Simulation summary

Sn4C3Ge [Amm2] / MS2 (remark: doubtful: it includes the strain energy of another functional's geometry) / formation energy from the elements 0.80 eV/atom
ordered Sn0.5Ge0.5 [P6_3/mmc] / PBEsol / formation energy from the elements 0.14 eV/atom
Si3C2Ge [Imm2] / PBE+D3(BJ) (remark: doubtful: it includes the strain energy of another functional's geometry) / formation energy from the elements 0.08 eV/atom
K2Mn2Sb2O7 [P-3m1] / PBE+U / formation energy from the elements -1.84 eV/atom
LuGa3O6 [Cm] / MACE-MPA-0 (machine-learned potential) / formation energy from the elements -2.40 eV/atom
Bi3Te2Se [P3m1] / r²SCAN+D3(BJ) (remark: doubtful: it includes the strain energy of another functional's geometry) / formation energy from the elements -0.27 eV/atom
Hf3Co4Ni2Si6 [F222] / PET-OMat-S (machine-learned potential) / formation energy from the elements -0.74 eV/atom
SbTe [P63/mmc], started as NiAs type / PET-OMAD-S (machine-learned potential) / formation energy from the elements 0.07 eV/atom
SnPbSSe [R3m] / SCAN / formation energy from the elements -0.47 eV/atom
TiWVN3 [Imm2] / r2SCAN / formation energy from the elements -1.03 eV/atom
Bi3As5O12 [P1] / PBE+D3(BJ) / formation energy from the elements -1.22 eV/atom
ordered In0.5GaAl0.5O3 [R3] / PBE+D3 (remark: doubtful: it includes the strain energy of another functional's geometry) / formation energy from the elements -2.07 eV/atom
Ag3AsSe3 [R3c] / PBEsol / formation energy from the elements -0.04 eV/atom; vs measured: formation enthalpy = -101.8 kJ/mol, or -0.1507 eV/atom (powder, 298 K, EMF with solid electrolyte)
LiSnO3 [P4mm] / PBEsol / formation energy from the elements -1.33 eV/atom
In5GaNAs5 [P3m1] / MACE-MPA-0 (machine-learned potential) / formation energy from the elements -0.05 eV/atom
WGeV [I4mm] / SevenNet-l3i5 (machine-learned potential) / formation energy from the elements -0.12 eV/atom
Ba2ZrPbO6 [P4/mmm] / r2SCAN / formation energy from the elements -2.75 eV/atom
TiSnS4, ultrathin sheet / PET-OMat-S (machine-learned potential) / formation energy from the elements -0.78 eV/atom
BAl3As4 [Amm2] / PET-MAD-S 1.6 (machine-learned potential) / formation energy from the elements -0.32 eV/atom
ordered W0.5Mo0.5Te2 [P-6m2] / optB88-vdW / formation energy from the elements -0.08 eV/atom
Mo3Ir3Ge2Si [P-6] / PBE (remark: doubtful: it includes the strain energy of another functional's geometry) / formation energy from the elements -0.20 eV/atom
AuAg4 [R-3m] / SCAN (remark: doubtful: it includes the strain energy of another functional's geometry) / formation energy from the elements -0.03 eV/atom
ordered Hf0.5Ti0.5SiO4 [I-4m2] / SevenNet-l3i5 (machine-learned potential) / formation energy from the elements -2.97 eV/atom
In2AlPSb2 [Cm] / PET-OMAD-S (machine-learned potential) / formation energy from the elements -0.13 eV/atom